Crystal & Symmetry & Case & Theory & Remark & Result & experiment \\
\hline
ZrTiSe4 & P2/m & - & PBE+D3(BJ) & - & volume 22.4 Å³/atom & volume 23.13 Å³/atom (diffraction) \\
HfPtS$_4$ & P2/m & two-dimensional structure, thickness of 2 layers & LDA & doubtful: the cells may differ in a second way, such as a distortion that only some of them made, so their differences needn't come from the stated change & calculated smallest direct gap 1.090 eV & - \\
tetragonal stannous oxide & - & two-dimensional structure, thickness of 2 layers & PBE+D3(BJ) & - & cleavage energy 0.58 J/m2 & - \\
magnesium silicon nitride (11$\bar{2}$0) surface & R3m & 7.7 Å thick & PBEsol & - & surface energy 1.12 J/m2 & - \\
Nb$_6$AsP$_5$ & C2 & - & r²SCAN & - & lattice constant a 4.746 Å; lattice constant b 11.55 Å; lattice constant c 7.493 Å & - \\
TiSi & - & (100) film, about 11 Å thick, with Hf for the outermost Ti & LDA+SOC & - & work function 3.82 eV & - \\
MoSTe & R3m & two-dimensional structure, thickness of 2 layers & LDA & doubtful & electron affinity 3.69 eV & - \\
RhNiAs & P4/nmm & neutral Rh-on-Ni antisite, 24-atom cell & PBEsol & doubtful & density of states within about 0.4 eV of the Fermi level 0.299 states/eV per atom & - \\
MoSSe & P$\bar{3}$m1 & two-dimensional structure, thickness of 3 layers & PBE+D3(BJ) & doubtful & ionization potential 4.57 eV & - \\
InAl$_2$AsSb$_2$ (010) surface & Cm & 4.4 Å thick & r²SCAN & - & surface energy 0.49 J/m2 & - \\
TaMoN$_2$ & P6$_3$/mmc & neutral vacancy on the tantalum sublattice, supercell of 32 atoms & LDA & - & density of states within about 0.4 eV of the Fermi level 0.341 states/eV per atom & - \\
In$_3$Sb$_2$As & P3m1 & - & PET-OMAD-S+D3(BJ) (machine-learned potential) & - & volume 31.3 Å³/atom & - \\
Cu$_3$NbSe$_3$S & R3m & - & PBE & - & volume 22.8 Å³/atom & - \\
α-germanium monotelluride & R3m & - & PET-MAD-S 1.6 (machine-learned potential) & - & volume 27.8 Å³/atom & GeTe (Fm-3m): volume 27.16 Å³/atom (diffraction) \\
InGaSSe & P3m1 & neutral vacancy on the gallium sublattice (next to 1 Ga and 3 S), supercell of 32 atoms & PBE+D3 & - & net spin moment of the cell 0.999 μB; largest spin moment on one atom 0.075 μB & - \\
Ti2HgSn & Pmmm & (110) surface, 4.8 Å film & PET-OMat-S (machine-learned potential) & - & surface energy 0.93 J/m2 & - \\